At the PET-OMat-S (machine-learned potential) level, Lu2RuNi3 (R-3m) (-2.4% biaxial strain in the (10-10) plane) shows a lowest q = 0 optical phonon frequency ν_opt (minus sign if imaginary) of 96.00 1/cm.

According to r2SCAN, TaCuIrAl (Pmmm) has an E_f of -0.33 eV/atom.

According to v2-sregTM, SnHfO3 (R3m) has a hole effective mass (harmonic mean over directions) of 0.884 m_0.

At the PET-OMat-S (machine-learned potential) level, TiAgAl2 (Fm-3m) shows a lowest q = 0 optical phonon frequency ν_opt (minus sign if imaginary) of 147.5 1/cm.

At the AK13 level, CdBeSSe (P3m1) shows a conduction-band effective mass of 0.47 m_0.

According to PBEsol, Na2SrS2 (P-3m1) has a single-crystal elastic constant C13 of 25.71 GPa, a single-crystal elastic constant C33 of 60.17 GPa, a single-crystal elastic constant C44 of 27.09 GPa, a Poisson's ratio (Hill) of 0.251, a polycrystalline longitudinal sound velocity of 5.112 km/s and a polycrystalline shear wave velocity of 2.947 km/s.

According to PET-MAD-S 1.6+D3(BJ) (machine-learned potential), Mg3N2 (R-3c) (-1% [0001] uniaxial strain) has a mean atomic volume of 11.7 Å³/atom.

According to PBEsol, Sc4RuCo (I422) has a bulk modulus B_0 of 98 GPa.

According to rVV10, Al2S2IBr (Cm) (shear strain of +3.6% between the [010] and [100] directions) has a strain-induced change in total energy of 0.976 meV/atom and a shear stress τ of 0.310 GPa.

At the r2SCAN level, AsP3 (R3) shows a mean high-frequency relative permittivity of 14.13 and a long-wavelength index of refraction (isotropic average) of 3.759.

At the LDA level, InGa3As2Sb2 (Pm) shows a mean atomic volume of 26.2 Å³/atom.

According to r2SCAN, LaCuSb2 (P4/nmm) (remark: doubtful) has a density of electronic states g(E) within roughly 0.2 eV on either side of the Fermi level of 0.262 states/eV per atom.

According to PBEsol, MgScAuPt (P4mm) (using the MgScIrPt cell parameters) has a basal-plane ρ_e-ph at 300 K of 12.54 micro-ohm cm, a c-axis electron-phonon resistivity at 300 K of 11.96 micro-ohm cm, an electron-phonon coupling constant λ of 0.429 and an electron mean free path at 300 K of 8.426 nm.

Experimentally, TiGe (Pnma) has a resistivity of 152.2 μΩ cm (298 K). At the PBEsol level, TiGe (P63/mmc) shows an electrical resistivity at 300 K of 19.2 micro-ohm cm.

According to HISS, W2RuCu (Cmmm) (using the W2RuPt cell parameters) (remark: doubtful) has a mean Fermi speed of 6.500 10⁵ m/s.

At the r2SCAN level, Ta3MoAsP3 (Amm2) shows a lattice parameter a of 3.297 angstrom, a b of 6.669 angstrom, a cell length c of 11.54 angstrom, a mass density of 10.56 g/cc and an average nearest-neighbor distance of 2.514 angstrom.

At the r2SCAN level, BaZnPt2O6 (Amm2) (remark: doubtful) shows a hole effective mass (harmonic mean over directions) of 3.632 m_0.

According to PBEsol, BeZn3O4 (I-42m) (under an applied pressure of 7.5 GPa) (remark: without LO-TO splitting) has a maximum zone-center phonon frequency (no LO-TO splitting) of 727 1/cm.

At the LDA level, Sb4TeSe5 (Cm) shows a Debye temperature (elastic) of 232.2 K.

At the optB86b-vdW level, Sn5GeSiC (Pm) shows a density of electronic states g(E) within roughly 0.4 eV on either side of the Fermi level of 0.281 states/eV per atom.

Experiment gives AlB2 (P6/mmm) a = 3.005, c = 3.253 Å (X-ray powder diffraction) and a density of 3.19 g/cm³ (hexagonal, X-ray). At the r2SCAN level, AlB2 (P6/mmm) shows a lattice parameter a of 2.995 angstrom, a cell length c of 3.263 angstrom, a mass density of 3.183 g/cc and an average nearest-neighbor distance of 1.945 angstrom.

At the PBEsol level, Zr3PdZn2 (P4/mmm) shows a bulk modulus B_0 of 127 GPa.

According to HSE06, NaAlI4 (I-4) (using the CuAlI4 cell parameters) has a calculated lowest direct bandgap of 4.794 eV.

At the r2SCAN level, CuTe2 (Pnnm) shows a mass density of 7.039 g/cc, an average nearest-neighbor distance of 2.745 angstrom, a lattice parameter a of 5.543 angstrom, a b of 6.720 angstrom, a cell length c of 4.038 angstrom and a d_avg (Te site to first-shell neighbours) of 2.745 angstrom.